HSE06+D3 gives rhombohedral AsBi₃Te₃ [#160] a calculated bandgap of 0.13 eV.
HSE predicts that rhombohedral ordered ZnTe₀.₂₅Se₀.₇₅ [#160] has a calculated bandgap of 1.51 eV.
r²SCAN predicts that tetragonal AgMgZr [#129] has a calculated bandgap of 0.00 eV.
HSE predicts that tetragonal Dy₂PbTe [#141] (remark: 4f levels left out) has a calculated bandgap of 0.00 eV.
GW (G0W0 from HSE06) gives orthorhombic Ca₃N₃V [#63] (start: HSE06) a calculated bandgap of 2.07 eV.
r²SCAN predicts that orthorhombic CdPt₃ [#65] has a calculated bandgap of 0.00 eV.
HSE predicts that CaGeN [P4/nmm] has a calculated bandgap of 0.00 eV.
HSE predicts that tetragonal AgCuGaInTe₄ [#82] has a calculated bandgap of 1.11 eV.
HSE predicts that monoclinic Cu₂Se₃SnTeZn [#8] has a calculated bandgap of 0.53 eV.
HSE gives orthorhombic Nb₆O₁₆Sr [#38] a calculated bandgap of 3.14 eV.
r2SCAN+rVV10 gives triclinic ordered HgI₁.₇₅Br₀.₂₅ [#2] a calculated bandgap of 1.43 eV.
Experimentally, Nb2O7Sr2 (Cmc21) has an optical gap of 3.87 eV (at an unstated temperature, by diffuse reflectance, on a powder). DD-RSH-CAM with spin-orbit coupling predicts that layered perovskite Nb₂O₇Sr₂ [#36] has a calculated bandgap of 5.41 eV.
HSE predicts that Bi2MgTe4 [R-3m] has a calculated bandgap of 1.19 eV.
HSE06 with spin-orbit coupling predicts that rhombohedral As₂Ba₂O₈Pb [#166] has a calculated bandgap of 4.89 eV.
Measurements on NaNbO3 (Pbcm) find an optical gap of 3.5 eV (at an unstated temperature, by electron energy-loss spectroscopy, on a polycrystal). r2SCANh gives orthorhombic NaNbO₃ [#33] a calculated bandgap of 3.76 eV.
Measurements on CdSe (P63mc) find a band gap of 1.7 eV (bulk). DD-RSH-CAM with spin-orbit coupling gives cadmoselite (CdSe) a calculated bandgap of 1.97 eV.